Within DFT (PBE), the (110) surface of delta′-dititanium nitride (4.4 Å film) (remark: doubtful: it includes the strain energy of another functional's geometry) is found to have a surface energy of 2.7 J/m2.

Within DFT (PBE), the (11-20) surface of RuCuAl4 (space group R-3m) (8.2 Å film) is found to have a mean distance to the nearest neighbour of 2.480 Å, a distance between the film's outermost nuclei of 6.302 Å and a shortest distance between two atoms of 2.434 Å.

TiZrSnSiO8 (space group P-1) was studied in optB88-vdW, where its volume equals 11 Å³/atom.

The (110) surface of rock-salt ZnO (space group Fm-3m) (6.0 Å film) was studied in DFT (PBEsol), where its surface energy equals 1.6 J/m2.

The (10-10) surface of HfZr2N3 (space group P-3m1) (8.4 Å film) was studied in DFT (PBE), where its work function equals 3.8 eV.

A neutral Zn-on-Hg antisite (next to 1 S and 3 Se) in Hg2Zn2S3Se (space group P3m1) (32-atom cell, from the pure elements) was studied in DFT (PBEsol), where its formation energy equals -1.2 eV.

Within PBE+D3(BJ), a sheet of InBiPCl (space group R3m) (2 layers) is found to have a mean distance to the nearest neighbour of 2.783 Å, a height between the outermost atoms of 12.64 Å and a mean spacing of the layers of 7.706 Å.

A neutral W-on-Hf antisite in HfWO5 (space group Pmc21) (28-atom cell) was studied in DFT (r2SCAN) (remark: doubtful: the moment doesn't fit the electron count, so bands are partly filled on this k-mesh), where its net spin moment of the cell equals 1.333 μB and its largest spin moment on one atom equals 0.766 μB.

The (100) surface of RuNi7Si4 (space group C2/m) (15.2 Å film) was studied in DFT (PBE), where its density of states within about 0.2 eV of the Fermi level equals 0.547 states/eV per atom.

Within PBE+D3(BJ), a free-standing 2D crystal of ordered GaTe0.5Se0.5 (space group P-3m1) (3 layers) is found to have a mean distance to the nearest neighbour of 2.518 Å, a height between the outermost atoms of 21.18 Å and a mean spacing of the layers of 8.131 Å.

YScN2 (space group C2/m) was studied in LAK (remark: doubtful: it includes the strain energy of another functional's geometry), where its formation energy equals -1.9 eV/atom.

An Y dopant on a Sr site in SrPd2Ge2 (space group I4/mmm) (1 in 5) was studied in DFT (r2SCAN), where its lattice constant a equals 4.380 Å, its lattice constant c equals 10.18 Å, its mean distance from the doped site to its 18 nearest neighbours equals 3.379 Å and its change in volume per atom equals -2.019 %.

Al3InSb2As2 (space group Cmm2) was studied in revPBE, where its hole mass (harmonic mean over directions) equals 0.146 m_e.

Within MACE-MPA-0+D3(BJ) (machine-learned potential), a sheet of MoWSe4 (space group C2/m) (1 layer) is found to have a formation energy of -0.6 eV/atom.

Within DFT (r2SCAN), Li4TaBiNbVO12 (space group R3) is found to have a hole mass (harmonic mean over directions) of 2.127 m_e.

When Si3N4 (P63) is measured, the formation enthalpy is -828 kJ/mol, or -1.226 eV/atom (powder, 298.15 K, fluorine combustion calorimetry). willemite-II Si3N4 (space group I-43d) was studied in PET-OMat-S (machine-learned potential), where its formation energy equals -1.1 eV/atom.

Within DFT (PBEsol), the (110) surface of zinc blende silicon carbide (6.2 Å film, hydrogen-capped) is found to have an electron affinity of 2.8 eV.

Lu2TaNbO8 (space group Immm) was studied in DFT (r2SCAN), where its hole mass (harmonic mean over directions) equals 2.330 m_e.

Within DFT-LDA, ordered Sc0.5Al0.5N (space group C2/m) is found to have a formation energy of -1.9 eV/atom.

The (010) surface of WP2 (space group Cmc21) (16.6 Å film) was studied in DFT-LDA, where its density of states within about 0.2 eV of the Fermi level equals 0.325 states/eV per atom.

SnGe2S3 (space group P3m1) was studied in DFT (PBEsol), where its theoretical smallest direct gap equals 0.199 eV.

Ba4S3O (space group Pm-3m) was studied in DFT-LDA, where its electron effective mass equals 0.41 m_e.

Within DFT (PBE), the (11-20) surface of NaBiF4 (space group R-3m) (4.0 Å film) is found to have a theoretical smallest direct gap of 4.511 eV.

The (11-20) surface of TiMoN2 (space group P63/mmc) (5.7 Å film) was studied in DFT (PBE) (remark: doubtful), where its density of states within about 0.2 eV of the Fermi level equals 0.434 states/eV per atom.